DFT results

| Crystal | Space group | System | Method | Remark | Result | experimental value |
|---|---|---|---|---|---|---|
| VCoGe | P63/mmc | -1.6% biaxial strain in the (0001) plane | r2SCAN | doubtful: the average over energy may be far from the value at the Fermi level itself, and can even change the other way | average DOS within approximately ±0.2 eV of the Fermi level 0.968 states/eV per atom | - |
| AlRhMg | P6̄2m, #189 | - | PET-MAD-S 1.6 (machine-learned potential) | - | atomic volume 16.1 Å^3/atom | - |
| MoIr | Cmmm | - | LDA | - | average DOS within approximately ±0.2 eV of the Fermi level 0.826 states/eV per atom; mean carrier speed at the Fermi energy 4.030 10⁵ m/s | - |
| Al₄Zr₅La | P4/mmm, #123 | - | PBEsol | - | frequency of the lowest Γ-point optical mode (negative values denote imaginary frequencies) 44.03 cm-1 | - |
| SeO₃ | P2₁/c, #14 | - | rVV10 | - | atomic volume 14.7 Å^3/atom | SeO3 (P-421c): volume 15.32 Å³/atom (diffraction) |
| Hg4CdSe4Te | Imm2 | - | Stillinger-Weber (force field) | - | atomic volume 29.2 Å^3/atom | - |
| ZrSi₂CGe₂ | Imm2, #44 | - | PET-MAD-S 1.6 (machine-learned potential) | - | ΔHf 0.06 eV per atom | - |
| Al₂GaZr | I4/mmm, #139 | external pressure of 15 GPa | MACE-MPA-0 (machine-learned potential) | without LO-TO splitting | highest optical phonon frequency at Γ 360 cm-1 | - |
| Al₃Ga₄Sb₄As₃ | R3m, #160 | - | MACE-MPA-0 (machine-learned potential) | - | polycrystalline shear modulus in the Voigt-Reuss-Hill approximation 26.33 GPa; E_Hill 68.16 GPa; elastic stiffness coefficient c11 95.90 GPa; elastic stiffness coefficient c12 36.22 GPa; elastic stiffness coefficient c13 31.06 GPa; elastic stiffness coefficient c33 108.9 GPa | - |
| Zr₂N₂Te | P6₃/mmc, #194 | biaxial ε∥ = +1%, (0001) plane | HSE06 | - | atomic volume 16.7 Å^3/atom | - |
| V8Rh | I4/mmm | - | PET-OMat-S (machine-learned potential) | - | polycrystalline shear modulus in the Voigt-Reuss-Hill approximation 53.84 GPa; E_Hill 147.5 GPa; elastic stiffness coefficient c11 291.0 GPa; elastic stiffness coefficient c12 133.4 GPa; elastic stiffness coefficient c13 141.9 GPa; elastic stiffness coefficient c33 277.1 GPa | - |
| VWTa₂C₄ | Amm2, #38 | - | BEEF-vdW | - | ΔHf -0.15 eV per atom | - |